Computed values

Calculations on α-gallium orthoarsenate ((112̄0)-plane biaxial strain: +1.5%) with PBE0@PBE yield a theoretical band gap of 5.64 eV.

With HSE06@PBE, we obtain for ordered BiIn₀.₅Ga₀.₅O₃ (space group #187) (with the lattice vectors of Y₂InGaO₆) a theoretical band gap of 2.24 eV.

Calculations on ordered Mg₀.₇₅Zn₀.₂₅O (space group #123) (under an applied pressure of 10 GPa) with HSE06 hybrid DFT yield a theoretical band gap of 4.83 eV.

Calculations on HfCrAlC (space group #186) with DFT-LDA yield a theoretical band gap of 0.00 eV.

Calculations on RbAgI₂ (space group #164) (under an applied pressure of 4 GPa) with HSE06 hybrid DFT yield a theoretical band gap of 3.56 eV.

With MS2, we obtain for Sn2ZrTiO6 (space group I4mm) a theoretical band gap of 1.42 eV.

When NiI2 (C2/m) is measured, the band gap is 1.58 eV (7 K, photocurrent spectroscopy). With r2SCANh, we obtain for NiI₂ (nickel diiodide) (space group #12) (remark: doubtful: the k-points may have missed a band edge, or a crossing of bands) a theoretical band gap of 2.12 eV.

Calculations on TaZr₂MoB₈ (space group #47) with DFT (PBE) yield a theoretical band gap of 0.00 eV.

With optB86b-vdW, we obtain for Ti₃Hf₂C₂N₃ (space group #139) a theoretical band gap of 0.00 eV.

Calculations on CaMg₂Bi₂ (space group #164) (+0.5% [11̄00] uniaxial strain) with GW (G₀W₀@PBEsol) yield a theoretical band gap of 1.00 eV.

Calculations on SnGeSe2 (space group Pmn21) with HSE06 hybrid DFT yield a theoretical band gap of 0.86 eV.

In experiments on unstrained TiSi2 (face-centred orthorhombic, Fddd), the band gap is 0 eV (a metal, no gap). With DFT (PBE), we obtain for C54 titanium disilicide (space group #70) (ε = +2.4% along [010], all other strain components zero) a theoretical band gap of 0.00 eV.

Experimentally, unstrained SrIr2 (Laves, Fd-3m) has a band gap of 0 eV (a metal, no gap). With PW91+SOC, we obtain for SrIr2 (space group Fd-3m) (+2% biaxial strain in the (001) plane) a theoretical band gap of 0.00 eV.

With r2SCAN meta-GGA, we obtain for ordered PbHf₀.₅Ti₀.₅O₃ (space group #107) a theoretical band gap of 2.64 eV.

With WC, we obtain for CaHg₂Sb₂ (space group #139) (under an applied pressure of 8 GPa) a theoretical band gap of 0.00 eV.

With DFT (PBE), we obtain for MgCuO₂ (space group #38) a theoretical band gap of 0.00 eV.

With HSE06 hybrid DFT, we obtain for YbMg₂Sb₂ (space group #164) ((0001)-plane biaxial strain: +1.5%) (remark: 4f levels left out) a theoretical band gap of 0.99 eV.

With DFT (PBEsol), we obtain for CdZn2O3 (space group Cm) (remark: doubtful: the gap is so narrow that the bands may be crossed or inverted) a theoretical band gap of 0.07 eV.

Measurements on SnO2 (P42/mnm) find a band gap of 3.6 eV (n-type). Calculations on SnO₂ (stannic oxide) (space group #154) (under an applied pressure of 4 GPa) with r2SCAN meta-GGA yield a theoretical band gap of 1.90 eV.

Calculations on ZrI₄ (zirconium(IV) iodide) (space group #215) with rev-vdW-DF2 yield a theoretical band gap of 2.39 eV.

Calculations on ordered Sn₀.₂₅Ge₀.₇₅ (space group #164) (+4.5% equibiaxial strain in (0001), other strain components zero) with HSE06 hybrid DFT (remark: doubtful: the step to a band edge, which was taken from another method's bands, may not hold here) yield a theoretical band gap of 0.00 eV.

Calculations on Bi3Sb (space group Pm) with HSEsol yield a theoretical band gap of 0.00 eV.

Experimentally, Mg0.25Zn0.75O (alloy, wurtzite, P63mc) has a band gap of 3.8 eV (film, 300 K, optical absorption). Calculations on MgZn3O4 (space group P3m1) (+1% biaxial strain in the (0001) plane) with DFT (PBE) yield a theoretical band gap of 1.14 eV.

Calculations on LaLuAl₂O₆ (space group #51) (Pmma-type order, 33% pairs of dissimilar atoms) with DFT (PBE) yield a theoretical band gap of 4.39 eV.